crystal  symmetry  case  method  result  observed
BeCd2ZnTe4  R3m  -  PBE0+SOC  calculated min. direct gap 2.217 eV  -
tetragonal LaNbO<sub>4</sub>  -  -  GW (G0W0@PBEsol)  calculated min. direct gap 6.085 eV  LaNbO4 (monoclinic fergusonite, C2/c): band gap = 4.35 eV (powder, UV-vis diffuse reflectance)
rhombohedral BiFeO3  R3c  -2% biaxial strain in the (0001) plane  LDA+U  calculated min. direct gap 2.159 eV  -
monoclinic RbTlCuAuI<sub>4</sub>  No. 5  +0.5% [100] uniaxial strain  PBEsol+D3(BJ)  calculated min. direct gap 2.513 eV  -
rhombohedral AlBN<sub>2</sub>  No. 160  P = 1.5 GPa  HSE06  calculated min. direct gap 5.212 eV  -
orthorhombic ScAl<sub>3</sub>N<sub>4</sub>  No. 38  P = 5 GPa  vdW-DF-cx  calculated min. direct gap 3.183 eV  -
cubic ScRhZn<sub>4</sub>  No. 216  uniaxial [001] strain of +2.4%, laterally clamped  LDA  calculated min. direct gap 0.529 eV  -
orthorhombic HgZn<sub>3</sub>SeTe<sub>3</sub>  No. 25  shear strain of +3.38% between the [100] and [010] directions  HISS+SOC  calculated min. direct gap 1.398 eV; strain energy per atom 1.615 meV atom⁻¹; shearing stress (τ) 0.542 GPa  -
rhombohedral AlIn<sub>5</sub>N<sub>6</sub>  No. 146  -  LDA  calculated min. direct gap 0.362 eV  -
beta-Si<sub>3</sub>N<sub>4</sub>  -  +1.5% biaxial strain parallel to (0001), zero out-of-plane strain  TPSSh  calculated min. direct gap 5.558 eV  unstrained Si3N4 (γ, spinel, Fd-3m): band gap = 5.05 eV
hexagonal LaInO<sub>3</sub>  No. 194  -1% [11-20] uniaxial strain  r2SCAN  calculated min. direct gap 2.956 eV  -
monoclinic InSe  -  shear strain of +3.38% between the [010] and [100] directions  HSE06+D3(BJ)  calculated min. direct gap 1.712 eV; strain energy per atom 2.350 meV atom⁻¹; shearing stress (τ) 0.919 GPa  unstrained InSe (rhombohedral, R3m): smallest direct gap = 1.35 eV